First-principles data

## Ru₃IrSb₉Te₃ (R3, No. 146), temperature: 300, grain: 50
r2SCAN meta-GGA results
κ_L along the highest-κ direction at room temperature (r2SCAN, BTE): 12.66 W/(m·K)
mean κ_lat at room temperature with no phonon–isotope scattering (r2SCAN phonon BTE): 12.52 W/(m·K)
r2SCAN BTE 4ph share of heat-carrying phonon scattering at room temperature: 3.2 %
phonon mean free path at which the normalized cumulative κ_L reaches 0.5 (BTE with r2SCAN, T = 300 K): 187.9 nm
r2SCAN phonon thermal conductivity in the a direction at room temperature from Boltzmann transport theory: 12.04 W/(m·K)
r2SCAN lattice thermal conductivity κ_L in the b direction at room temperature from the phonon Boltzmann equation: 12.04 W/(m·K)

## Ca3SbBO3 (P63/mmc)
r2SCAN meta-GGA results
κ_L along the highest-κ direction at room temperature (r2SCAN, BTE): 3.02 W/(m·K)

## Y₂GeI₂ (R-3m, No. 166), temperature: 300
r²SCAN+D4 results
κ_L along the highest-κ direction at room temperature (r2SCAN, BTE): 6.89 W/(m·K)
mean κ_lat at room temperature with no phonon–isotope scattering (r2SCAN phonon BTE): 4.86 W/(m·K)
r2SCAN BTE 4ph share of heat-carrying phonon scattering at room temperature: 7.0 %
phonon mean free path at which the normalized cumulative κ_L reaches 0.5 (BTE with r2SCAN, T = 300 K): 47.3 nm
r2SCAN phonon thermal conductivity in the a direction at room temperature from Boltzmann transport theory: 6.89 W/(m·K)
r2SCAN lattice thermal conductivity κ_L in the b direction at room temperature from the phonon Boltzmann equation: 6.89 W/(m·K)

## half-Heusler ScPtSb, temperature: 300, grain: 50
r2SCAN meta-GGA results
κ_L along the highest-κ direction at room temperature (r2SCAN, BTE): 12.23 W/(m·K)
mean κ_lat at room temperature with no phonon–isotope scattering (r2SCAN phonon BTE): 12.30 W/(m·K)
r2SCAN BTE 4ph share of heat-carrying phonon scattering at room temperature: 4.4 %
phonon mean free path at which the normalized cumulative κ_L reaches 0.5 (BTE with r2SCAN, T = 300 K): 84.5 nm
r2SCAN phonon thermal conductivity in the a direction at room temperature from Boltzmann transport theory: 12.23 W/(m·K)
r2SCAN lattice thermal conductivity κ_L in the b direction at room temperature from the phonon Boltzmann equation: 12.23 W/(m·K)

## double perovskite barium indium tantalate, temperature: 300
r2SCAN meta-GGA results
κ_L along the highest-κ direction at room temperature (r2SCAN, BTE): 6.91 W/(m·K)
mean κ_lat at room temperature with no phonon–isotope scattering (r2SCAN phonon BTE): 6.94 W/(m·K)
r2SCAN BTE 4ph share of heat-carrying phonon scattering at room temperature: 14.8 %
phonon mean free path at which the normalized cumulative κ_L reaches 0.5 (BTE with r2SCAN, T = 300 K): 15.4 nm
r2SCAN phonon thermal conductivity in the a direction at room temperature from Boltzmann transport theory: 6.91 W/(m·K)
r2SCAN lattice thermal conductivity κ_L in the b direction at room temperature from the phonon Boltzmann equation: 6.91 W/(m·K)

## germanium dioxide (Pbca, No. 61), temperature: 300
r2SCAN meta-GGA results
κ_L along the highest-κ direction at room temperature (r2SCAN, BTE): 22.59 W/(m·K)
mean κ_lat at room temperature with no phonon–isotope scattering (r2SCAN phonon BTE): 22.84 W/(m·K)
r2SCAN BTE 4ph share of heat-carrying phonon scattering at room temperature: 1.9 %
phonon mean free path at which the normalized cumulative κ_L reaches 0.5 (BTE with r2SCAN, T = 300 K): 74.8 nm
r2SCAN phonon thermal conductivity in the a direction at room temperature from Boltzmann transport theory: 21.50 W/(m·K)
r2SCAN lattice thermal conductivity κ_L in the b direction at room temperature from the phonon Boltzmann equation: 22.36 W/(m·K)
observed: GeO2 (P42/mnm): thermal conductivity 52.9 W/(m K) (film, 1100 nm, along c, 300 K, time-domain thermoreflectance)

## MoBe₄C₃ (molybdenum beryllium carbide) (P6₃/mmc, No. 194), temperature: 300
r2SCAN meta-GGA results
κ_L along the highest-κ direction at room temperature (r2SCAN, BTE): 62.64 W/(m·K)
mean κ_lat at room temperature with no phonon–isotope scattering (r2SCAN phonon BTE): 55.12 W/(m·K)
r2SCAN BTE 4ph share of heat-carrying phonon scattering at room temperature: 2.0 %
phonon mean free path at which the normalized cumulative κ_L reaches 0.5 (BTE with r2SCAN, T = 300 K): 102.6 nm
r2SCAN phonon thermal conductivity in the a direction at room temperature from Boltzmann transport theory: 62.64 W/(m·K)
r2SCAN lattice thermal conductivity κ_L in the b direction at room temperature from the phonon Boltzmann equation: 62.64 W/(m·K)

## Rb2CdGeTe4 (Fddd), temperature: 300
r²SCAN+rVV10 results
κ_L along the highest-κ direction at room temperature (r2SCAN, BTE): 0.48 W/(m·K)
mean κ_lat at room temperature with no phonon–isotope scattering (r2SCAN phonon BTE): 0.36 W/(m·K)
r2SCAN BTE 4ph share of heat-carrying phonon scattering at room temperature: 20.6 %
phonon mean free path at which the normalized cumulative κ_L reaches 0.5 (BTE with r2SCAN, T = 300 K): 4.6 nm
r2SCAN phonon thermal conductivity in the a direction at room temperature from Boltzmann transport theory: 0.48 W/(m·K)
r2SCAN lattice thermal conductivity κ_L in the b direction at room temperature from the phonon Boltzmann equation: 0.26 W/(m·K)

## MgB2C2 (Pnnm), temperature: 300
r2SCAN meta-GGA results
κ_L along the highest-κ direction at room temperature (r2SCAN, BTE): 81.77 W/(m·K)
mean κ_lat at room temperature with no phonon–isotope scattering (r2SCAN phonon BTE): 56.23 W/(m·K)
r2SCAN BTE 4ph share of heat-carrying phonon scattering at room temperature: 4.3 %
phonon mean free path at which the normalized cumulative κ_L reaches 0.5 (BTE with r2SCAN, T = 300 K): 22.1 nm
r2SCAN phonon thermal conductivity in the a direction at room temperature from Boltzmann transport theory: 52.58 W/(m·K)
r2SCAN lattice thermal conductivity κ_L in the b direction at room temperature from the phonon Boltzmann equation: 12.31 W/(m·K)

## CuAu-ordered GaAlN2 (P-4m2), temperature: 300
r2SCAN meta-GGA results
κ_L along the highest-κ direction at room temperature (r2SCAN, BTE): 158.56 W/(m·K)
mean κ_lat at room temperature with no phonon–isotope scattering (r2SCAN phonon BTE): 154.87 W/(m·K)
r2SCAN BTE 4ph share of heat-carrying phonon scattering at room temperature: 2.0 %
phonon mean free path at which the normalized cumulative κ_L reaches 0.5 (BTE with r2SCAN, T = 300 K): 326.4 nm
r2SCAN phonon thermal conductivity in the a direction at room temperature from Boltzmann transport theory: 158.56 W/(m·K)
r2SCAN lattice thermal conductivity κ_L in the b direction at room temperature from the phonon Boltzmann equation: 158.56 W/(m·K)

## MgPtTeO₆ (P-31c, No. 163)
r2SCAN meta-GGA results
κ_L along the highest-κ direction at room temperature (r2SCAN, BTE): 22.92 W/(m·K)

## Hg2W3MoSe8 (P-3m1), temperature: 300
r²SCAN+rVV10 results
κ_L along the highest-κ direction at room temperature (r2SCAN, BTE): 11.25 W/(m·K)
mean κ_lat at room temperature with no phonon–isotope scattering (r2SCAN phonon BTE): 8.13 W/(m·K)
r2SCAN BTE 4ph share of heat-carrying phonon scattering at room temperature: 9.0 %
phonon mean free path at which the normalized cumulative κ_L reaches 0.5 (BTE with r2SCAN, T = 300 K): 50.2 nm
r2SCAN phonon thermal conductivity in the a direction at room temperature from Boltzmann transport theory: 11.25 W/(m·K)
r2SCAN lattice thermal conductivity κ_L in the b direction at room temperature from the phonon Boltzmann equation: 11.25 W/(m·K)

## Lu2SiO5 (P21/c)
r2SCAN meta-GGA results
κ_L along the highest-κ direction at room temperature (r2SCAN, BTE): 4.70 W/(m·K)

## In4Se3 (Pnnm), temperature: 300
r2SCAN meta-GGA results
κ_L along the highest-κ direction at room temperature (r2SCAN, BTE): 1.08 W/(m·K)
mean κ_lat at room temperature with no phonon–isotope scattering (r2SCAN phonon BTE): 0.74 W/(m·K)
r2SCAN BTE 4ph share of heat-carrying phonon scattering at room temperature: 16.5 %
phonon mean free path at which the normalized cumulative κ_L reaches 0.5 (BTE with r2SCAN, T = 300 K): 27.8 nm
r2SCAN phonon thermal conductivity in the a direction at room temperature from Boltzmann transport theory: 0.41 W/(m·K)
r2SCAN lattice thermal conductivity κ_L in the b direction at room temperature from the phonon Boltzmann equation: 0.70 W/(m·K)
observed: thermal conductivity 1 W/(m K) (polycrystal, 298 K, spark plasma sintered, micron-sized grains)

## ZnGa2SnP4 (I-42m), temperature: 300, grain: 20
r2SCAN meta-GGA results
κ_L along the highest-κ direction at room temperature (r2SCAN, BTE): 50.92 W/(m·K)
mean κ_lat at room temperature with no phonon–isotope scattering (r2SCAN phonon BTE): 57.26 W/(m·K)
r2SCAN BTE 4ph share of heat-carrying phonon scattering at room temperature: 13.0 %
phonon mean free path at which the normalized cumulative κ_L reaches 0.5 (BTE with r2SCAN, T = 300 K): 537.5 nm
r2SCAN phonon thermal conductivity in the a direction at room temperature from Boltzmann transport theory: 50.92 W/(m·K)
r2SCAN lattice thermal conductivity κ_L in the b direction at room temperature from the phonon Boltzmann equation: 50.92 W/(m·K)

## zircon-type yttrium phosphate, temperature: 300, grain: 20
r2SCAN meta-GGA results
κ_L along the highest-κ direction at room temperature (r2SCAN, BTE): 22.51 W/(m·K)
mean κ_lat at room temperature with no phonon–isotope scattering (r2SCAN phonon BTE): 17.31 W/(m·K)
r2SCAN BTE 4ph share of heat-carrying phonon scattering at room temperature: 5.5 %
phonon mean free path at which the normalized cumulative κ_L reaches 0.5 (BTE with r2SCAN, T = 300 K): 46.1 nm
r2SCAN phonon thermal conductivity in the a direction at room temperature from Boltzmann transport theory: 14.67 W/(m·K)
r2SCAN lattice thermal conductivity κ_L in the b direction at room temperature from the phonon Boltzmann equation: 14.67 W/(m·K)
observed: thermal conductivity 12.02 W/(m K) (polycrystal, 98% dense, 293 K, from thermal diffusivity and specific heat)

## NaLiBe2As2 (P4/nmm), temperature: 300
r2SCAN meta-GGA results
κ_L along the highest-κ direction at room temperature (r2SCAN, BTE): 7.64 W/(m·K)
mean κ_lat at room temperature with no phonon–isotope scattering (r2SCAN phonon BTE): 5.86 W/(m·K)
r2SCAN BTE 4ph share of heat-carrying phonon scattering at room temperature: 11.8 %
phonon mean free path at which the normalized cumulative κ_L reaches 0.5 (BTE with r2SCAN, T = 300 K): 14.2 nm
r2SCAN phonon thermal conductivity in the a direction at room temperature from Boltzmann transport theory: 7.64 W/(m·K)
r2SCAN lattice thermal conductivity κ_L in the b direction at room temperature from the phonon Boltzmann equation: 7.64 W/(m·K)

## PbSc₂Te₄ (lead scandium telluride) (Pnma, No. 62), temperature: 300
r2SCAN meta-GGA results
κ_L along the highest-κ direction at room temperature (r2SCAN, BTE): 0.72 W/(m·K)
mean κ_lat at room temperature with no phonon–isotope scattering (r2SCAN phonon BTE): 0.48 W/(m·K)
r2SCAN BTE 4ph share of heat-carrying phonon scattering at room temperature: 21.5 %
phonon mean free path at which the normalized cumulative κ_L reaches 0.5 (BTE with r2SCAN, T = 300 K): 2.1 nm
r2SCAN phonon thermal conductivity in the a direction at room temperature from Boltzmann transport theory: 0.38 W/(m·K)
r2SCAN lattice thermal conductivity κ_L in the b direction at room temperature from the phonon Boltzmann equation: 0.72 W/(m·K)

## Be5Ga2N2S5 (R3m), temperature: 300, grain: 20
r2SCAN meta-GGA results
κ_L along the highest-κ direction at room temperature (r2SCAN, BTE): 84.81 W/(m·K)
mean κ_lat at room temperature with no phonon–isotope scattering (r2SCAN phonon BTE): 72.08 W/(m·K)
r2SCAN BTE 4ph share of heat-carrying phonon scattering at room temperature: 4.6 %
phonon mean free path at which the normalized cumulative κ_L reaches 0.5 (BTE with r2SCAN, T = 300 K): 106.9 nm
r2SCAN phonon thermal conductivity in the a direction at room temperature from Boltzmann transport theory: 84.81 W/(m·K)
r2SCAN lattice thermal conductivity κ_L in the b direction at room temperature from the phonon Boltzmann equation: 84.81 W/(m·K)

## Sc₂TeSe₂ (Immm, No. 71)
r²SCAN+rVV10 results
κ_L along the highest-κ direction at room temperature (r2SCAN, BTE): 7.49 W/(m·K)

## BaSrHgGe (P4/nmm)
r2SCAN meta-GGA results
κ_L along the highest-κ direction at room temperature (r2SCAN, BTE): 0.68 W/(m·K)

## ordered Mg₂.₇₅Hg₀.₂₅As₂ (Cc, No. 9), temperature: 300
r²SCAN+rVV10 results
κ_L along the highest-κ direction at room temperature (r2SCAN, BTE): 1.16 W/(m·K)
mean κ_lat at room temperature with no phonon–isotope scattering (r2SCAN phonon BTE): 1.00 W/(m·K)
r2SCAN BTE 4ph share of heat-carrying phonon scattering at room temperature: 16.2 %
phonon mean free path at which the normalized cumulative κ_L reaches 0.5 (BTE with r2SCAN, T = 300 K): 11.6 nm
r2SCAN phonon thermal conductivity in the a direction at room temperature from Boltzmann transport theory: 1.16 W/(m·K)
r2SCAN lattice thermal conductivity κ_L in the b direction at room temperature from the phonon Boltzmann equation: 0.85 W/(m·K)

## CsTiNbO₅ (cesium titanium niobium oxide) (Pnma, No. 62), temperature: 300
r²SCAN+rVV10 results
κ_L along the highest-κ direction at room temperature (r2SCAN, BTE): 4.96 W/(m·K)
mean κ_lat at room temperature with no phonon–isotope scattering (r2SCAN phonon BTE): 2.69 W/(m·K)
r2SCAN BTE 4ph share of heat-carrying phonon scattering at room temperature: 6.8 %
phonon mean free path at which the normalized cumulative κ_L reaches 0.5 (BTE with r2SCAN, T = 300 K): 8.0 nm
r2SCAN phonon thermal conductivity in the a direction at room temperature from Boltzmann transport theory: 1.97 W/(m·K)
r2SCAN lattice thermal conductivity κ_L in the b direction at room temperature from the phonon Boltzmann equation: 4.96 W/(m·K)

## FeAlN₂ (iron aluminum nitride) (P-4m2, No. 115), temperature: 300
r2SCAN meta-GGA results
remark: without scattering by spins
κ_L along the highest-κ direction at room temperature (r2SCAN, BTE): 138.91 W/(m·K)
mean κ_lat at room temperature with no phonon–isotope scattering (r2SCAN phonon BTE): 139.12 W/(m·K)
r2SCAN phonon thermal conductivity in the a direction at room temperature from Boltzmann transport theory: 138.91 W/(m·K)
r2SCAN lattice thermal conductivity κ_L in the b direction at room temperature from the phonon Boltzmann equation: 138.91 W/(m·K)
lattice thermal conductivity κ_L in the c direction at room temperature from the phonon BTE with the r2SCAN functional: 131.96 W/(m·K)